{"compound": "ordered PtS0.5Se1.5", "space_group": "P21/m", "system": "two-dimensional crystal, 1 monolayer", "method": "r2SCAN+D3(BJ)", "EA [eV]": 4.4}
{"compound": "Al8MoNiTi2", "space_group": "P3m1", "method": "PET-OMat-S (machine-learned potential)", "Voigt–Reuss–Hill shear modulus [GPa]": 69.31, "Hill Young's modulus EH [GPa]": 174.3, "elastic stiffness c11 [GPa]": 221.4, "elastic stiffness c12 [GPa]": 60.33, "elastic stiffness c13 [GPa]": 69.32, "elastic stiffness c33 [GPa]": 240.1}
{"compound": "Cl4CsCu2Tl", "space_group": "I222", "system": "(010) surface, 4.0-Å-thick slab", "method": "PBEsol", "computed band gap [eV]": 3.0}
{"compound": "As2Ga5In2Sb5", "space_group": "Imm2", "system": "point defect P_As, 1 out of 4", "method": "HSE06", "ΔE_sub [eV]": 0.1}
{"compound": "OPb3Sb2Sr", "space_group": "Imm2", "method": "r2SCAN", "theoretical density [g/cc]": 7.936, "mean nearest-neighbour distance [Å]": 2.728, "lattice constant a [Å]": 4.790, "cell parameter along the b axis [Å]": 4.930, "cell length c [Å]": 17.17, "mean Sr NN distance [Å]": 2.430}
{"compound": "HfSi", "space_group": "Fm-3m", "method": "AM05", "average volume per atom [Å³/atom]": 18, "observed": "HfSi (Pnma): volume 16.97 Å³/atom (diffraction)"}
{"compound": "ordered Sn0.5Si0.5O2", "space_group": "P63mc", "method": "MACE-MPA-0 (machine-learned potential)", "remark": "doubtful: the cell and its end members may not have kept one structure", "ΔE_mix vs. P63/mmc SiO2 and P63/mmc SnO2 [meV atom⁻¹]": 36.65}
{"compound": "AlCaGa2", "space_group": "Pnma", "system": "(001) surface, 11.2-Å-thick slab", "method": "PBEsol", "density of states N(E) averaged over approximately EF ± 0.2 eV [states/eV per atom]": 0.321}
{"compound": "HfN6Zr5", "space_group": "P-6m2", "system": "point defect Sc_Zr (site 1 of 3), 1 out of 20", "method": "PBEsol", "remark": "doubtful", "ΔE_sub [eV]": -0.1}
{"compound": "AgIn2NaTe4", "space_group": "I-42m", "system": "(100) surface, 12.8-Å-thick slab", "method": "PBEsol+D3(BJ)", "EA [eV]": 4.2}
{"compound": "Al5As4N", "space_group": "Cm", "system": "(010) surface, 5.8-Å-thick slab", "method": "HSE06", "mean nearest-neighbour distance [Å]": 2.199, "vertical distance between the film's topmost and bottommost nuclei [Å]": 4.500, "smallest interatomic separation [Å]": 1.809}
{"compound": "AuCu4Sc5", "space_group": "P4/mmm", "system": "(101) surface, 12.7-Å-thick slab", "method": "PET-OMAD-S (machine-learned potential)", "surface formation energy [J m⁻²]": 1.6}
{"compound": "ordered In0.5Ga0.5P0.5Sb0.5", "space_group": "I212121", "system": "neutral point defect In_P, 32-atom supercell", "method": "HSE06", "computed HOMO-LUMO gap [eV]": 0.000}
{"compound": "Mg2HgZn3Te6", "space_group": "P3m1", "system": "neutral Zn-on-Mg antisite (site 2 of 2), 36-atom cell", "method": "HISS", "computed maximum bandgap in the neighbourhood of the Fermi energy [eV]": 1.649, "computed HOMO-LUMO gap [eV]": 1.649}
{"compound": "ZrCrAlC", "space_group": "P-6m2", "system": "(11-20) surface, 6.1 Å film", "method": "r2SCAN", "remark": "doubtful", "work function Φ [eV]": 3.2}
{"compound": "MgRh4NiIn2", "space_group": "P4/mmm", "system": "neutral Ni-on-Mg antisite, 32-atom cell", "method": "r2SCAN", "mean radial shift ⟨Δr⟩ of the defect's first neighbours (negative if inward) [Å]": -0.052, "largest atomic shift in the host crystal [Å]": 0.052}
{"compound": "Ga3Nb3Sb3Ti7", "space_group": "P-62m", "system": "point defect Al_Sb, 1 out of 6", "method": "PBEsol", "density of states N(E) averaged over approximately EF ± 0.4 eV [states/eV per atom]": 0.852}
{"compound": "ordered Mg2Zr0.5Ti0.5O4", "space_group": "P-1", "method": "r2SCAN", "orientationally averaged effective hole mass (harmonic average) [m_0]": 0.966, "ΔE_mix vs. C2/m Mg2ZrO4 and C2/m Mg2TiO4 [meV atom⁻¹]": 8.853}
{"compound": "Ni4Sc3Y", "space_group": "R-3m", "system": "(10-10) surface, 3.8-Å-thick slab", "method": "GAM", "remark": "doubtful: it includes the strain energy of another functional's geometry", "surface formation energy [J m⁻²]": 1.7}
{"compound": "LaAuN", "space_group": "P4/nmm", "system": "(100) surface, 5.5 Å film", "method": "PBEsol", "work function Φ [eV]": 3.1}
{"compound": "In3PdSc4", "space_group": "P4/mmm", "system": "(110) surface, 4.6-Å-thick slab", "method": "HSEsol", "computed band gap [eV]": 0.0}
{"compound": "AlV5", "space_group": "Cmmm", "system": "(100) surface, 4.3-Å-thick slab", "method": "HSE12s", "work function Φ [eV]": 4.8}
{"compound": "In2MgSr2", "space_group": "P4/mbm", "method": "PBEsol", "average volume per atom [Å³/atom]": 32}
{"compound": "InGa2Al3Sb4P2", "space_group": "P1", "method": "r2SCAN", "orientationally averaged effective hole mass (harmonic average) [m_0]": 0.224, "ΔE_mix vs. R3 InGa2Al3Sb6 and R3 InGa2Al3P6 [meV atom⁻¹]": 46.86}